ScHf3N2S2 in P3m1 by HSE06 → calculated band gap 0.0 eV
KRbS in P4_2/mmc by LDA → calculated band gap 1.7 eV
beryllium telluride (BeTe) in F-43m by HSE06 → calculated band gap 2.7 eV; vs expt.: band gap = 2.8 eV (indirect)
lanthanum oxyselenide (La2O2Se) in P-3m1, P = 2 GPa by r2SCAN → calculated band gap 2.8 eV
Ga4N3As in P3m1, ε_[1-100] = +3%, uniaxial by HSE06 → calculated band gap 0.0 eV
ZnHgS2 in P3m1 by WC → calculated band gap 0.2 eV
TaNb4N5 in Amm2 by HSE06 → calculated band gap 0.0 eV
CaZn3SeTe3 in R3m, +0.8% biaxial strain in the (0001) plane by LDA → calculated band gap 1.3 eV
TiSiC2 in P6_3mc by PBEsol+DMFT → calculated band gap 1.2 eV
CSi2Ge3 in Imm2 by r2SCAN → calculated band gap 0.0 eV
chalcopyrite BeSiAs2 by HSE06 → calculated band gap 1.7 eV
InAl3Sb4 in R3m by HSE06 → calculated band gap 1.4 eV
hexagonal chromium disilicide by HSE06 → calculated band gap 1.4 eV; vs expt.: band gap = 0.35 eV (C40, single crystal)
Cs2KOBr in P4/mmm by HSE06 → calculated band gap 1.5 eV
Sr2AlTaO6 in I4/m by SCAN0 → calculated band gap 6.3 eV
Ni3In in P6_3/mmc by PBEsol → calculated band gap 0.0 eV; vs expt.: band gap = 0 eV (a metal, no gap)
ScYPt2 in P4/mmm by HSE06 → calculated band gap 0.0 eV
In2Ga2AlSb5 in I-4m2 by HISS → calculated band gap 1.2 eV
strontium monoxide (SrO) in P6_3/mmc, same cell size and shape as BaO by PBEsol → calculated band gap 2.1 eV; vs expt.: unstrained SrO (NaCl type, Fm-3m): band gap = 6.0 eV (approximate)
LaMn2Ge2N in Cmmm, biaxial ε_∥ = +2%, (001) plane by HSE03 → calculated band gap 0.0 eV
ScCo4Zn in F-43m, ε_[111] = +1.5%, uniaxial by HSE06 → calculated band gap 0.0 eV
Zn8PdPt in P4/m by PBEsol → calculated band gap 0.0 eV
antiperovskite Cr3PtN by HISS → calculated band gap 0.0 eV
MgZn3Te4 in P-43m, biaxial ε_∥ = +3%, (110) plane by HSE06 → calculated band gap 1.9 eV; vs expt.: unstrained MgZn3Te4 (alloy, F-43m): band gap = 2.4 eV (UV-vis-NIR transmittance)